| compound | symmetry | case | functional | remark | result | lab value |
|---|---|---|---|---|---|---|
| PtCo2Fe | - | (100) surface slab, ~7 Å thick, outermost Fe replaced by Mn | GGA-PBEsol | - | total magnetic moment per atom 1.80 μB per atom | - |
| monoclinic Sn4Zn2Sr3 | C2/m, #12 | (010)-oriented surface, t_film = 9.3 Å | HSE06 | - | work function 3.39 eV | - |
| CrMnCoSi | F-43m | neutral Mn-on-Si antisite, 32-atom cell | r²SCAN | doubtful: the cells may be in different spin or electronic states, so their differences needn't come from the stated change | density of states within about 0.4 eV of the Fermi energy 0.502 states/eV per atom; spin polarization ratio near the Fermi energy 25.85 %; M_tot per cell 42.94 Bohr magnetons; largest atomic spin magnetic moment 3.549 Bohr magnetons | - |
| Au5Ag6Sn | Immm | neutral Au-on-Ag antisite (next to 4 Ag, 6 Au and 2 Sn), 36-atom cell, from the pure elements | LDA | doubtful: it includes the strain energy of another functional's geometry | ΔE_f -0.02 eV | - |
| Pd2InGa | P4/mmm | - | GGA-PBEsol | - | θ_D from the mean sound velocity 251.7 K | - |
| CaPdBi | Pnma | (100) surface, 3.7 Å film | HSE06 | doubtful | work function 3.43 eV | - |
| FeCoPt2 | Cm | - | GGA-PBEsol | - | frequency of the lowest Γ-point optical mode (negative values denote imaginary frequencies) 89.77 cm⁻¹ | - |
| triclinic Cd2RbCsOSe2 | P-1, #2 | - | r²SCAN | - | effective mass of electrons 0.24 m_0 | - |
| orthorhombic GaAlNi5Mn | Fmm2, #42 | - | MGGAC | - | theoretical VBM–CBM gap 0.00 eV | - |
| orthorhombic Pt3NiV6 | Amm2, #38 | - | SOGGA | - | average volume per atom 13.2 Å³/atom | - |
| cubic Y3MgN | Pm-3m, #221 | Va_N^{0} center, cell size N_atoms = 40 | HSE06 | - | density of states within about 0.4 eV of the Fermi energy 0.670 states/eV per atom | - |
| tetragonal GaRh2V | P4/mmm, #123 | - | LDA | doubtful: it includes the strain energy of another functional's geometry | enthalpy of formation -0.55 eV/atom | - |
| AlCu2 | - | (10-10) surface slab, thickness ≈ 11 Å, indexed as {211} in the underlying cubic cell, Pt substituted for the outermost Al | TASK | - | work function 4.52 eV | - |
| Cr4Ga | I4/m | V substituting for Cr, 5% V | r²SCAN | - | lattice parameter along the a axis 6.403 Å; lattice parameter c 2.896 Å; average distance from the dopant site to its 14 nearest neighbors 2.665 Å; lattice volume change on a per-atom basis 0.676 % | - |
| double perovskite strontium aluminum tantalate | Fm-3m, #225 | Gd_Ta center, sublattice concentration 1/4 | r²SCAN | doubtful: it includes the strain energy of another functional's geometry | energy of substitution 6.02 eV | - |
| monoclinic ordered Sn1.5Si1.5N4 | Cc, #9 | - | GW (G0W0 from PBEsol) | - | theoretical VBM–CBM gap 2.61 eV | - |
| BaMgAu | P4/nmm | - | HSEsol | - | density of states within about 0.2 eV of the Fermi energy 0.610 states/eV per atom | - |
| Ta4V2Si5 | C2/c | Ge substituting for Si (next to 3 Si, 5 Ta and 2 V), 1 in 20 | SevenNet-0 (machine-learned potential) | - | energy of substitution 0.40 eV | - |
| MgAg2Cu | I-4m2 | - | PET-OMat-S (machine-learned potential) | - | Voigt–Reuss–Hill shear modulus 24.04 GPa; modulus of elasticity (Hill average) 65.69 GPa; elastic constant C11 92.28 GPa; elastic constant C12 77.85 GPa; elastic constant C13 72.80 GPa; elastic constant C33 105.4 GPa | - |
| hexagonal Ca3SeC3 | P-6m2, #187 | (11-20)-oriented surface, t_film = 8.1 Å | HSE06 | - | ionisation energy 3.48 eV | - |
| tetragonal Al2GaCo3 | P4/mmm, #123 | (110)-oriented surface, t_film = 8.0 Å | LDA | doubtful: it includes the strain energy of another functional's geometry | specific surface energy 2.33 J/m² | - |
| tetragonal Bi2Ni2HfMg | I-42d, #122 | (110)-oriented surface, t_film = 8.7 Å | HSE06 | doubtful: it includes the strain energy of another functional's geometry | specific surface energy 1.22 J/m² | - |
| tetragonal ordered PtS0.5Se0.5 | P-4m2, #115 | O_S center, sublattice concentration 1/8 | DD-PBE0 | - | theoretical widest band gap in the vicinity of the Fermi level 0.603 eV; theoretical E_LUMO − E_HOMO 0.603 eV | - |
| monoclinic Al3Pt2Sr2 | C2/m, #12 | (001)-oriented surface, t_film = 12.9 Å | HISS | - | work function 3.24 eV | - |
| monoclinic Ga2SeTe2 | Cc, #9 | - | OFR2 | - | theoretical VBM–CBM gap 1.35 eV | Ga2SeTe2 (defect zincblende with ordered vacancy planes, F-43m): band gap 1.22 eV (optical transmission and reflectance) |
| orthorhombic V2CaO5 | Pmmn, #59 | La_Ca center, sublattice concentration 1/4 | GGA-PBEsol | doubtful | M_tot per cell 0.004 Bohr magnetons; largest atomic spin magnetic moment 0.857 Bohr magnetons | - |
| orthorhombic ordered Ba2Sr0.5Ca0.5NBi | Cmmm, #65 | - | B1WC | doubtful: it includes the strain energy of another functional's geometry | excess enthalpy over a mechanical mixture of P4/mmm Ba2SrNBi and P4/mmm Ba2CaNBi -1.448 meV per atom | - |
| monoclinic ordered Mg2Sn0.5Si0.5O4 | C2/m, #12 | Va_O^{0} center (next to 3 Mg and 1 Si), 28-atom cell, chemical potentials of the pure elements | GGA-PBEsol | - | ΔE_f 6.25 eV | - |
| Cu2Ag2TeO6 | - | (010) surface slab, film thickness ~9 Å, plane indexed on the ordered lattice | GGA-PBEsol | not the ground state | theoretical VBM–CBM gap 0.00 eV | - |
| monoclinic FePTe | P21/c, #14 | (001)-oriented surface, t_film = 11.0 Å | LDA | - | work function 4.92 eV | - |
| hexagonal Al3IrMg2 | P63/mmc, #194 | Ir_Al^{0} center, 36-atom cell, chemical potentials of the pure elements | HSE06 | doubtful: it includes the strain energy of another functional's geometry | ΔE_f -1.03 eV | - |
| hexagonal PbSnMnZr6 | P-6, #174 | - | r²SCAN | - | crystallographic density D_x 7.864 g/cm³; avg. NN distance r_NN 2.839 Å; lattice parameter along the a axis 8.034 Å; lattice parameter c 3.507 Å; Sn–neighbour distance averaged over the 11 closest atoms 3.132 Å; Pb–neighbour distance averaged over the 11 closest atoms 3.170 Å | - |